A 2D slab of In3Ga3Se4Te2 was studied in PBE, where its calculated smallest valence-to-conduction band gap at the same k-point equals 1.494 eV. ScInSiGeO7 (#1) (+2.4% (001) biaxial strain, out-of-plane dimension fixed) was studied in PBE, where its calculated smallest valence-to-conduction band gap at the same k-point equals 3.022 eV. Within HSE06@PBE, perovskite potassium trifluoromagnesate ((001)-plane biaxial strain: +2%) is found to have a calculated smallest valence-to-conduction band gap at the same k-point of 9.586 eV. Within HSE06, cubic perovskite lead metastannate is found to have a calculated smallest valence-to-conduction band gap at the same k-point of 3.703 eV. When PbSnO3 (Fd-3m) is measured, the band gap is 2.8 eV (powder, UV-vis diffuse reflectance). Within HSE06@PBE, molybdenum sulfoselenide (#164) ((0001)-plane biaxial strain: -1.6%) is found to have a calculated smallest valence-to-conduction band gap at the same k-point of 1.414 eV. Within PBE, a sheet of Sb2Se2Te (+1.5% biaxial strain in its plane) is found to have a calculated smallest valence-to-conduction band gap at the same k-point of 0.979 eV. B20 ruthenium monosilicide was studied in WC, where its calculated smallest valence-to-conduction band gap at the same k-point equals 0.315 eV. As measured, it has a band gap of 0.31 eV (activated resistivity). ScMg2Se3F (#187) ((0001)-plane biaxial strain: -1.5%) was studied in HSE06, where its calculated smallest valence-to-conduction band gap at the same k-point equals 2.462 eV. GeSi3 (#160) was studied in HSE03, where its calculated smallest valence-to-conduction band gap at the same k-point equals 1.649 eV. Within PBE, MgZnGe2O6 (#8) is found to have a calculated smallest valence-to-conduction band gap at the same k-point of 1.901 eV. A 2D slab of BiSbSe3 (both in-plane lattice constants changed by +0.75%) was studied in LDA, where its calculated smallest valence-to-conduction band gap at the same k-point equals 0.982 eV. Within r2SCAN+rVV10, ScAl3O6 (#8) is found to have a calculated smallest valence-to-conduction band gap at the same k-point of 4.915 eV. Within PBEsol, MgCdSe2 (R-3m) is found to have a calculated smallest valence-to-conduction band gap at the same k-point of 0.762 eV. Within PBE0@PBE, YTaO4 (I-4m2) is found to have a calculated smallest valence-to-conduction band gap at the same k-point of 5.578 eV. Experiment gives YTaO4 (C2/c) a band gap of 5.0 eV (transmittance). Within HSE06@PBE, Ga7AlP8 (#156) is found to have a calculated smallest valence-to-conduction band gap at the same k-point of 2.233 eV. Within HSE06, zinc-blende indium mononitride is found to have a calculated smallest valence-to-conduction band gap at the same k-point of 0.328 eV. As measured, it has a band gap of 0.61 eV (zincblende, direct). InGaPAs (#156) ((0001)-plane biaxial strain: -1.6%) was studied in HSE03, where its calculated smallest valence-to-conduction band gap at the same k-point equals 0.554 eV. Mg3ZnO4 (#166) (uniaxially strained by +1% along [11-20]) was studied in PBE+D3(BJ), where its calculated smallest valence-to-conduction band gap at the same k-point equals 3.294 eV. tetragonal barium metatitanate was studied in PBEsol, where its calculated smallest valence-to-conduction band gap at the same k-point equals 2.210 eV. Experiment gives it a smallest direct gap of 3.13 eV (tetragonal, single crystal, 298 K, from k^2 extrapolation, optical absorption edge). Within HSE06@PBE, InGa2AlS6 (#146) is found to have a calculated smallest valence-to-conduction band gap at the same k-point of 2.202 eV. γ-gallium monoselenide (#160) ((0001)-plane biaxial strain: +0.8%) was studied in HSE06@PBE (remark: doubtful: the step to a band edge, which was taken from another method's bands, may not hold here), where its calculated smallest valence-to-conduction band gap at the same k-point equals 1.121 eV. When unstrained GaSe (R3m) is measured, the band gap is 2.0 eV. Ru2GeSi (#4) (uniaxially strained by +1.5% along [100]) was studied in HSEsol (remark: doubtful: the step to a band edge, which was taken from another method's bands, may not hold here), where its calculated smallest valence-to-conduction band gap at the same k-point equals 0.622 eV. Experiment gives unstrained RuSi0.5Ge0.5 (alloy, P213) a band gap of 0.2 eV (electrical transport). Within HSE06, Pb2SSe (#166) is found to have a calculated smallest valence-to-conduction band gap at the same k-point of 0.661 eV. Experiment gives PbS0.5Se0.5 (alloy, Fm-3m) a band gap of 0.33 eV (300 K). Within LDA, rock-salt PbSe (Fm-3m) is found to have a calculated smallest valence-to-conduction band gap at the same k-point of 0.270 eV. Experiment gives it a smallest direct gap of 0.29 eV (rocksalt, 300 K, direct). Be3HgO4 (Amm2) was studied in HSEsol, where its calculated smallest valence-to-conduction band gap at the same k-point equals 2.543 eV. PbAl2TiO6 (#123) was studied in revPBE, where its calculated smallest valence-to-conduction band gap at the same k-point equals 0.925 eV. Within GW (G0W0 from PBEsol), CdMgTe2 (#156) is found to have a calculated smallest valence-to-conduction band gap at the same k-point of 2.185 eV. Ba2InTaO6 (Fm-3m) was studied in HSE06@PBE, where its calculated smallest valence-to-conduction band gap at the same k-point equals 6.167 eV. Within HSE06@PBE, ditantalum pentoxide (#25) is found to have a calculated smallest valence-to-conduction band gap at the same k-point of 4.467 eV. As measured, Ta2O5 (Amm2) has a band gap of 4.0 eV (powder, diffuse reflectance). Within GW (G0W0 from PBE), zinc-blende beryllium monosulfide (#216) (uniaxially strained by -1.5% along [001]) is found to have a calculated smallest valence-to-conduction band gap at the same k-point of 7.272 eV. Within PBE, ScInGa2O6 (#146) (+2.4% (0001) biaxial strain, out-of-plane dimension fixed) is found to have a calculated smallest valence-to-conduction band gap at the same k-point of 2.287 eV. Within HSE06, a sheet of WMoSe4 (+0.5% biaxial strain in its plane) is found to have a calculated smallest valence-to-conduction band gap at the same k-point of 2.046 eV.